1. trigonal Rb₂PdF₆ (space group P3̄m1, trigonal): DD-r²SCANH computed E_gap 7.44 eV
2. rhombohedral MgGeN₂ (space group R3m, rhombohedral), +2% biaxial strain parallel to (101̄0): N12-SX computed E_gap 1.49 eV [expt.: MgGeN2 (Pna21): band gap = 4.28 eV (film, optical transmittance)]
3. tetragonal ordered MgS₀.₅Se₀.₅ (space group P4̄m2, tetragonal), under uniaxial strain of +2.4% in the [001] direction: DD-PBE0 computed E_gap 4.30 eV
4. W3Co (space group Pm-3n): TM computed E_gap 0.00 eV
5. tetragonal Pt₅Ag (space group P4/mmm, tetragonal): HSE06 computed E_gap 0.00 eV
6. SrSn3Se4 (space group Pm-3m): PBEsol computed E_gap 0.00 eV
7. orthorhombic CaGeO₃ (space group Cmcm, orthorhombic), in the CaSnO₃ lattice: HSE06 computed E_gap 2.96 eV
8. rhombohedral Ga₃Al₂As₂Sb₃ (space group R3m, rhombohedral): r2SCAN computed E_gap 0.63 eV
9. orthorhombic Cs₂PdSe₂ (space group Immm, orthorhombic), in the Cs₂PdS₂ lattice: RS-DDH+SOC computed E_gap 2.06 eV
10. orthorhombic Hf₅ZrAuSn (space group Pmm2, orthorhombic): r²SCAN+SOC computed E_gap 0.00 eV
11. cubic IrPdCuAl (space group F4̄3m, cubic), under uniaxial strain of -1% in the [110] direction: WC computed E_gap 0.00 eV
12. tetragonal Mn₆FeCoNi₄ (space group I4/mmm, tetragonal): optB86b-vdW computed E_gap 0.00 eV
13. orthorhombic Hf₂TiV₆Mn₃ (space group Immm, orthorhombic): r²SCAN-L computed E_gap 0.00 eV
14. tetragonal Pt₂Si, +2.4% (100) biaxial strain, out-of-plane dimension fixed: HSE12 computed E_gap 0.00 eV
15. rutile GeO2 (space group P42/mnm): revPBE0 computed E_gap 4.48 eV [expt.: band gap = 4.68 eV (rutile, 10 K, optical absorption)]
16. tetragonal Co₄Ga₃Ge (space group P4/mmm, tetragonal): PBEsol+DMFT computed E_gap 0.00 eV